Computed values

GW (G₀W₀@PBE) gives rhombohedral GeSi3 (space group #160) a computed band gap of 1.1 eV.
PBEsol gives cubic NbHfSn2O6 (space group #225) an average DOS within approximately ±0.2 eV of the Fermi level of 0.434 states/eV per atom.
PBEsol gives Ga2AlP2N (space group P3m1) (-1.5% biaxial strain in the (11-20) plane, other dimensions held) a computed band gap of 0.0 eV.
r²SCAN predicts that monoclinic AlCuCl4 (space group #10) (uniaxial strain ε = +2.4% along [100]) (remark: doubtful: it includes the strain energy of another functional's geometry) has an E(ε) − E(0) of -1.868 meV per atom.
CHGNet 0.3.0 (machine-learned potential) gives B2 CdSc (under 1 GPa pressure) an aggregate compressional wave velocity VP of 3.184 km s⁻¹, a transverse acoustic velocity vT in polycrystalline form of 1.120 km s⁻¹ and a Debye temperature from elastic constants of 135.3 K.
Experimentally, SnCaO3 (Pm-3m) has a = 3.8 Å (diffraction). Experimentally, SnCaO3 (perovskite type, Pnma) has a density of 5.572 g/cm³ (X-ray cell volume). PBEsol gives cubic perovskite SnCaO3 (space group #221) a crystal density of 5.273 g/cm^3, an average nearest-neighbor distance ⟨dNN⟩ of 2.178 Å, a lattice constant a of 4.023 Å and an average distance from the Ca site to its 12 nearest neighbors of 2.845 Å.
RPBE+SOC predicts that an atomically thin sheet of SnTaTe4 (remark: doubtful) has an average DOS within approximately ±0.2 eV of the Fermi level of 0.286 states/eV per atom.
PBE+U predicts that rhombohedral Co7AgO8 (space group #166) has a conduction-band effective mass of 0.76 m_e.
PW91 predicts that hexagonal Sn3Ti5 (space group #193) has an average DOS within approximately ±0.4 eV of the Fermi level of 0.969 states/eV per atom.
PET-MAD-S 1.6 (machine-learned potential) gives monoclinic GeSi3O8 (space group #12) (uniaxial strain ∥ [001]: +2%, transverse dimensions constant) an E(ε) − E(0) of 3.998 meV per atom and a uniaxial stress (+ tensile, − compressive) of 7.552 GPa.
HSE06@PBE predicts that MgGe2O3 (space group P4mm) has a computed direct band gap of 2.399 eV.
PBE predicts that tetragonal NbTaCN (space group #123) (biaxially strained by +1.2% in the (001) plane) has an average DOS within approximately ±0.2 eV of the Fermi level of 0.415 states/eV per atom, an average Fermi velocity of 8.456 10⁵ m/s, an E(ε) − E(0) of 7.132 meV per atom and a direction-averaged in-plane stress σip (positive for tension) of 8.862 GPa.
PBEsol predicts that tetragonal Ru6NbTa (space group #123) (under +3.6% shear between [001] and [110]) has an average DOS within approximately ±0.2 eV of the Fermi level of 1.135 states/eV per atom, an E(ε) − E(0) of 11.03 meV per atom and a shear component of the stress tensor of 6.780 GPa.
PBEsol gives monoclinic Ni3CoGe2Si2 (space group #6) an average distance from the Ni site to its 10 nearest neighbors of 2.510 Å.
r²SCAN predicts that tetragonal In3AsSb2 (space group #119) has a formation energy from the elements of -0.3 eV per atom.
r²SCAN predicts that monoclinic Bi3SbSe3Te3 (space group #8) (biaxially strained by +3% in the (001) plane, cell otherwise fixed) has an E(ε) − E(0) of 8.526 meV per atom and a direction-averaged in-plane stress σip (positive for tension) of 1.275 GPa.
HSE06@PBE predicts that an atomically thin sheet of Ga6Te3SeS2 (remark: doubtful) has an E_vac − E_CBM of 3.6 eV.
rVV10 gives SnSc2Te4 (space group R-3m) (on the lattice of GeSc2Te4) (remark: doubtful: the gap is so narrow that the bands may be inverted) a hole effective mass (harmonic mean over directions) of 0.644 m_e.
r²SCAN gives trigonal ZnMg2O3 (space group #164) a wavenumber of the lowest-lying optical phonon at the Brillouin zone centre (negative if imaginary) of 142.3 cm⁻¹, an ε∞ (isotropic average) of 3.457, a n∞ (orientational average) of 1.859 and a birefringence (ne − no) of -0.018.
PBEsol predicts that LaNi2Si3 (space group P6/mmm) has a volume per atom of 15 Å³ per atom.
When unstrained RbH (Fm-3m) is measured, the optical gap is 4.91 eV (at an unstated temperature, by optical transmission). vdW-DF-cx gives rock salt RbH (space group #225) (biaxially strained by +1.5% in the (001) plane, cell otherwise fixed) a computed direct band gap of 2.972 eV.
MACE-MPA-0 (machine-learned potential) gives tetragonal SnPbCs2Br6 (space group #83) (under 4 GPa pressure) a volume per atom of 35 Å³ per atom.
PBEsol predicts that monoclinic Mg4Se3Te (space group #8) (biaxially strained by +1.5% in the (001) plane) has an E(ε) − E(0) of 2.129 meV per atom and a direction-averaged in-plane stress σip (positive for tension) of 0.829 GPa.
Experiment gives AlP (F-43m) a bulk modulus of 95 GPa. GFN1-xTB (tight binding) gives zinc blende AlP a bulk modulus B of 69 GPa.